Within r²SCAN, defect chalcopyrite HgGa$_2$Te$_4$ (remark: doubtful: it includes the strain energy of another functional's geometry) is found to have an E$_f$ of -0.36 eV atom⁻¹.

Within GGA-PBE, ZrNb$_2$B$_6$ [R-3m, #166] is found to have an E$_f$ of -0.83 eV atom⁻¹.

TaRuNiAl [P4mm, #99] was studied in GGA-PBE, where its DOS near E$_F$ (about ±0.2 eV) equals 0.840 states/eV per atom and its avg. Fermi velocity v$_F$ equals 3.401 10⁵ m/s.

GeSi$_3$ [P3m1, #156] (uniaxial strain ε = -1% along [0001]) was studied in SCAN, where its average volume per atom equals 20.5 A^3/atom.

AlB2-type MgB$_2$ (uniaxial strain ε = -0.8% along [0001]) was studied in GGA-PBEsol, where its DOS near E$_F$ (about ±0.2 eV) equals 0.232 states/eV per atom, its avg. Fermi velocity v$_F$ equals 8.483 10⁵ m/s, its isotropically averaged Drude plasma energy equals 7.157 eV, its intraband plasma frequency ω$_p$ (E ∥ ab) equals 7.206 eV, its intraband plasma energy for polarisation parallel to the c axis equals 7.058 eV and its (ρλ)_avg over directions equals 8.926 10⁻¹⁶ Ω m². Experimentally, MgB2 (P6/mmm) has a plasma energy of 6.3 eV (roughly, along c, from the spectral weight below 1.7 eV, at room temperature, by ellipsometry and reflectivity, on a single crystal). Experimentally, unstrained MgB2 (P6/mmm) has a plasma energy of 6.3 eV (in the basal plane, 295 K, ellipsometry and reflectivity).

CdZnS$_2$ [P-4m2, #115] (-1.2% equibiaxial strain in (001)) was studied in SCAN, where its average volume per atom equals 21.8 A^3/atom.

Within GGA-PBEsol, fcc Ir [Fm-3m] is found to have a bulk resistivity at room temperature of 4.3 micro-ohm cm. As measured, it has a resistivity of 4.7 μΩ cm (cubic, 273 K).

bcc K (-1.6% equibiaxial strain in (110)) was studied in r²SCAN, where its average volume per atom equals 75.1 A^3/atom. Experiment gives unstrained K (Im-3m) a volume of 75.62 Å³/atom (diffraction).

Within revPBE, NbSiC2 [P-4m2] (remark: doubtful: it includes the strain energy of another functional's geometry) is found to have an E$_f$ of 0.20 eV atom⁻¹.

Within GGA-PBEsol, B3NP2 [Imm2] is found to have a min. optical phonon freq. at Γ (imag. as negative) of 286.5 cm⁻¹.

B2AsSb [R3m] (+3% biaxial strain in the (11-20) plane) was studied in GGA-PBEsol, where its average volume per atom equals 16.6 A^3/atom.

Within GGA-PBEsol, YNi$_2$P$_2$ [I4/mmm, #139] is found to have an average volume per atom of 13.6 A^3/atom.

Within DFT-LDA, ZnSiN$_2$ [P3m1, #156] is found to have a calculated band gap E$_g$ of 0.86 eV.

MgCN$_2$ [R-3m, #166] (+2.4% biaxial strain in (0001), no Poisson relaxation) was studied in BLYP, where its m$_e$* equals 0.91 m0.

CdZn$_2$SSe$_2$ [I-4m2, #119] was studied in PET-OMat-S (machine-learned potential) (remark: doubtful), where its orientation-averaged phonon thermal conductivity at 300 K equals 6.140 W/mK, its κ$_L$ (⊥ c, 300 K) equals 6.581 W/mK and its average lattice thermal conductivity of the isotopically pure crystal at 300 K equals 6.293 W/mK.

Within GGA-PBEsol, CaPd$_2$Ge$_2$ [I4/mmm, #139] (remark: without LO-TO splitting) is found to have a top zone-centre optical mode of 235 cm⁻¹.

elpasolite Cs$_2$AgSbCl$_6$ (+1.2% equibiaxial strain in (111)) was studied in GLLB-SC (remark: doubtful), where its m$_e$* equals 0.36 m0.

Within r²SCAN, AlB2-type YB$_2$ (4 GPa) is found to have a DOS near E$_F$ (about ±0.2 eV) of 0.282 states/eV per atom and an avg. Fermi velocity v$_F$ of 6.556 10⁵ m/s.

rock-salt CaS (+1.5% biaxial strain in (001), no Poisson relaxation) was studied in GGA-PBEsol, where its hole effective mass (harmonic mean over directions) equals 0.483 m0, its ΔE vs. the undeformed cell equals 4.757 meV atom⁻¹ and its mean in-plane normal stress in the tension-positive convention equals 2.202 GPa.

Cu$_3$LaAl$_2$O$_6$ [C2/m, #12] was studied in SevenNet-l3i5 (machine-learned potential), where its θ$_D$ from the mean sound velocity equals 459.2 K.

β-Sn (+1.5% equibiaxial strain in (001)) was studied in DFT-LDA, where its DOS near E$_F$ (about ±0.2 eV) equals 0.486 states/eV per atom and its avg. Fermi velocity v$_F$ equals 12.67 10⁵ m/s.

Within GGA-PBEsol, C15 ZrMo$_2$ is found to have a bulk resistivity at room temperature of 12.8 micro-ohm cm.

Mo$_2$GeSi [Fm-3m, #225] (with the lattice vectors of Ru$_2$GeSi) was studied in GGA-PBE, where its total magnetic moment per atom equals 0.00 μ_B/atom.

Within GGA-PBEsol, wurtzite ZnTe (4.5 GPa) (remark: doubtful: the result may have an error that comes from the set-up or the analysis) is found to have a m$_e$* of 0.13 m0. Experimentally, ZnTe (F-43m) at ambient pressure has an electron mass of 0.12 m_e (weighted average over directions).